DFT results

crystal & symmetry & system & theory & calculated energy band gap [eV] & measured \\
\hline
AgMnTe$_2$Tl & F222 & P = 1.5 GPa & r2SCAN & 0.9 & - \\
TiRuBr6 & P-31m & - & LDA & 0.6 & - \\
CaAl2Te4 & I422 & +1% biaxial strain in the (110) plane & CAM-B3LYP & 4.7 & - \\
Cl$_6$CsMnY & P312 & - & BLYP & 2.5 & - \\
H$_6$KMnNa & I$\bar{4}$m2 & - & HSE06 & 4.0 & - \\
lakargiite (CaO$_3$Zr) & - & - & GLLB-SC & 7.2 & - \\
KLaSSe & R3m & - & LC-ωPBE & 8.0 & - \\
Ta3Co7FeAl & P3m1 & - & HSE06 & 0.0 & - \\
AlBBaF$_2$O$_3$ & P6$_3$/m & P = 8 GPa & HSE06 & 9.0 & AlBBaF2O3 (P-62c) at ambient pressure: optical gap = 7.52 eV (UV absorption edge) \\
Ba3As2S8 & P-3m1 & -0.75% biaxial strain in the (0001) plane & PBEsol & 0.8 & - \\
KCrOsO6 & P312 & - & TM & 0.0 & - \\
Ti3Sn & Pm-3m & +2.4% biaxial strain in the (110) plane, other dimensions held & HSE06 & 0.0 & - \\